DFT results

| Crystal | Symmetry | System | Theory | Remark | Electronic dielectric constant | lab value |
|---|---|---|---|---|---|---|
| wolframite-type manganese molybdate | - | structure relaxed with r2SCAN+D3 | HSE06 | on the structure from r²SCAN+D3 | 6.35 | - |
| β-cadmium diphosphide | P4₃2₁2 | - | HSE06+D3 | - | 8.20 | CdP2 (tetragonal): electronic permittivity = 7.7 (single crystal, along c, 300 K, infrared reflectivity oscillator fit) |
| 2H-tin(IV) sulfide | P3̄m1 | - | r²SCAN+rVV10 | - | 6.74 | electronic permittivity = 7.6 (in the basal plane) |
| orthorhombic potassium chlorate(VII) | - | - | r²SCAN0 | - | 2.11 | - |